Simulation summary

With GGA-PBE, we obtain for BaLiB9O15 (space group No. 167) a lattice constant a of 11.152 Å and a lattice parameter c of 17.231 Å. When it is measured, a = 10.982, c = 17.067 Å (diffraction).
With BEEF-vdW, we obtain for beta-Ga2Se3 (space group Cc) a ΔHf of -0.59 eV/atom. Experiment gives Ga2Se3 (phase not stated) a formation enthalpy of -406 kJ/mol (298 K, emf cell).
With PBE0, we obtain for columbite manganese niobate a ΔHf of -2.66 eV/atom.
With r2SCAN0, we obtain for alpha-dibismuth trimolybdenum dodecaoxide an atomic volume of 14.0 Å³/atom. When it is measured, the volume is 13.99 Å³/atom (diffraction).
With vdW-DF3-opt2, we obtain for Ca4GdO(BO3)3 (space group Cm) a spin magnetic moment of Gd of 6.78 μB.
With B3LYP, Reuss's bound, as under hydrostatic pressure, we obtain for calcite-type manganese carbonate a bulk elastic modulus of 99 GPa. As measured, MnCO3 (R-3c) has a bulk modulus of 114 GPa (rhodochrosite).
With PBE0, we obtain for tellurobismuthite (bismuth telluride) an isotropic shear modulus of 10.4 GPa, an aggregate Young's modulus of 26.1 GPa, an effective isotropic Poisson ratio of 0.249, a c11 of 60.4 GPa, a c12 of 16.5 GPa and a c13 of 8.0 GPa. Measurements on it find a shear modulus of 18 GPa (polycrystal, 300 K, resonant ultrasound), a Young's modulus of 32.4 GPa (single crystal, bulk, nanoindentation), a C11 of 68.5 GPa (280 K, ultrasound), a C12 of 21.8 GPa (280 K, ultrasound) and a C13 of 27 GPa (280 K, ultrasound).
With r2SCAN0, we obtain for CeNaP2Se6 (space group No. 14) a calculated bandgap energy of 3.97 eV.
Calculations on beta-Mo2Bi2O9 with r2SCAN+D3 (remark: D3 may have made this false; the highest polar mode's) yield a zone-centre transverse optical phonon frequency of 922 cm-1.
With vdW-DF2, we obtain for chalcopyrite silver aluminum telluride a lattice constant a of 6.627 Å and a lattice parameter c of 12.439 Å. When it is measured, a = 6.29, c = 11.83 Å (chalcopyrite).
Calculations on ZnEr2BaO5 (space group No. 62) with B3LYP yield a static relative permittivity of 20.8. When it is measured, the static permittivity is 16.3 (ceramic, at 9.9 GHz).
Calculations on Li2O (space group Fm-3m) with r2SCAN+rVV10 yield an atomic volume of 7.9 Å³/atom. Measurements on Li2O (Fm-3m) find a volume of 8.19 Å³/atom (diffraction).
With r2SCANh, we obtain for monoclinic cupric oxide (space group No. 15) (remark: it relaxed far from the starting structure) a lattice constant a of 4.085 Å, a b lattice parameter of 4.065 Å, a lattice parameter c of 5.139 Å and a β of 93.08 degrees. In the lab, it shows a = 4.65, c = 5.11 Å (on the paper's own axes).
With revTPSS, we obtain for B2 ruthenium aluminide (space group No. 221) a c33 of 343 GPa, a c44 of 138 GPa and a c66 of 138 GPa.
With GGA-PBE, we obtain for lithium metasilicate (Li2SiO3) (space group No. 36) a lattice constant a of 9.454 Å, a b lattice parameter of 5.437 Å and a lattice parameter c of 4.729 Å. In the lab, it shows a = 9.394, b = 5.404, c = 4.649 Å (298 K, diffraction, on the paper's own axes).
With BEEF-vdW, with its ensemble's spread, we obtain for ilmenite-type manganese titanate a ΔHf of -2.50 eV/atom. When it is measured, the formation enthalpy is -1359 kJ/mol (hexagonal, 298 K).